Computed values

compound; symmetry; system; functional; remark; result; lab value
boron nitride (BN); P6̄m2, #187; -; LDA; -; volume 8.7 Å³ per atom; BN (F-43m): volume 5.91 Å³/atom (diffraction)
stishovite (SiO2); P42/mnm; (001) surface, 6.7 Å film; RPBE; -; theoretical electronic band gap 2.13 eV; bulk SiO2 (P42/mnm): optical gap 8.75 eV (single crystal, 290 K, optical absorption threshold)
Na₃Ag₂Cl₅ (010); Immm, #71; 5.5 Å film; PBE0+D3(BJ); -; VBM depth below vacuum 6.61 eV; -
Si₃Ge₂Sn (010); Imm2, #44; 4.0 Å film, hydrogen-capped; HSE06@PBE; -; VBM depth below vacuum 5.13 eV; -
ordered NbS₀.₅Se₁.₅; P6̄m2, #187; neutral hydrogen in an interstitial position, 36-atom cell; PBE+D3(BJ); doubtful; D(E) averaged from about 0.4 eV below to about 0.4 eV above EF 0.636 states/eV per atom; -
MnFe₂NiB₂; Fmm2, #42; copper substitutional on manganese, 1 in 6; LDA; -; "D(E) averaged from about 0.4 eV below to about 0.4 eV above EF 0.898 states/eV per atom; spin polarization near the Fermi level 2.20 %; total spin moment per cell 25.34 Bohr magnetons; largest local magnetic moment (spin contribution) 1.922 Bohr magnetons"; -
TiWN; P3m1, #156; neutral vacant tungsten site, 27-atom cell; GGA-PBEsol; -; D(E) averaged from about 0.4 eV below to about 0.4 eV above EF 0.449 states/eV per atom; -
Na3SbS4; I-43m; -; GW (G0W0@PBEsol); -; theoretical electronic band gap 3.29 eV; -
PtPdNi₂Si₃Ge; Pm, #6; -; BLYP; -; theoretical electronic band gap 0.00 eV; -
ordered Mg₀.₂Cd₀.₈Se₀.₄Te₀.₆ (100); I4̄m2, #119; 6.7 Å film; r²SCAN; -; VBM depth below vacuum 5.44 eV; -
AgAl; P-6m2; (11-20) surface, 8.8 Å film; revPBE+D3(BJ); doubtful; D(E) averaged from about 0.2 eV below to about 0.2 eV above EF 0.417 states/eV per atom; -
cotunnite (PbCl2); Pnma; Sb substituting for Pb, 25% Sb; r²SCAN; doubtful; "total spin moment per cell 0.200 Bohr magnetons; largest local magnetic moment (spin contribution) 0.082 Bohr magnetons"; -
GaBO₂S (010); Ima2, #46; 18.0 Å film; GGA-PBEsol; -; electron affinity χ 5.03 eV; -
karrooite (magnesium dititanate); Cmcm, #63; (010)-oriented surface, 9.8 Å film; TPSS; doubtful: it includes the strain energy of another functional's geometry; surface energy 1.22 J m⁻²; -
Mg₂ZnO₃ (001); I4/mmm, #139; 6.3 Å film; r²SCAN; doubtful: it includes the strain energy of another functional's geometry; surface energy 1.08 J m⁻²; -
ordered HfS₀.₅SeTe₀.₅; -; ultrathin sheet; r2SCAN+rVV10; -; VBM depth below vacuum 5.29 eV; -